Calculated properties

zinc blende BeSe (F-43m, No. 216), ε_[111] = -1.2%, uniaxial; GW (G0W0 from LDA); calculated band gap: 3.44 eV; vs experiment: unstrained BeSe (adamantine, F-43m): band gap 4.3 eV (300 K)
MgCdZn2O4 (P3m1, No. 156), ordered P3m1 structure with 30% unlike-atom pairs; PBE; calculated band gap: 0.50 eV
HfVO4 (Cmmm), +1.6% uniaxial strain along [100]; PW91; calculated band gap: 0.00 eV
CoSe (P63/mmc, No. 194), under an applied pressure of 2 GPa; r²SCAN; calculated band gap: 0.00 eV
CuAu-ordered Ga2AsP (P-4m2), -4.5% biaxial strain in the (001) plane; PBE0@PBE; calculated band gap: 1.99 eV; vs experiment: unstrained Ga2AsP (alloy, F-43m): band gap 2.0 eV (300 K)
NaFeO2 (R-3m, No. 166), ε_[0001] = +0.8%, uniaxial; LDA; calculated band gap: 0.00 eV
SrGaAl2Si (P-3m1, No. 164), ε_[1-100] = +1%, uniaxial; r2SCAN+SOC; calculated band gap: 0.00 eV
RbAgAu6S4 (Cm, No. 8); PBE; calculated band gap: 1.01 eV
Ca2YTaF12 (C222, No. 21), in the unit cell of Sr2YTaF12; PBE0@PBE; calculated band gap: 8.01 eV
fluorite ZrO2; rSCAN; calculated band gap: 3.86 eV; vs experiment: band gap 5.8 eV (cubic fluorite, indirect)
La2S2Te (I4/mmm, No. 139), under an applied pressure of 2 GPa; HSE06@PBE; calculated band gap: 1.93 eV
Fe2TaNbO8 (Imm2, No. 44); HSE06 (remark: not the ground state); calculated band gap: 2.96 eV